As measured, unstrained AuIn2 (Fm-3m) has a volume of 22.91 Å³/atom (diffraction).
Task: estimate the LDA result for fluorite-type AuIn2 (+0.5% biaxial strain in the (110) plane).
Answer: volume 23.0 Å^3/atom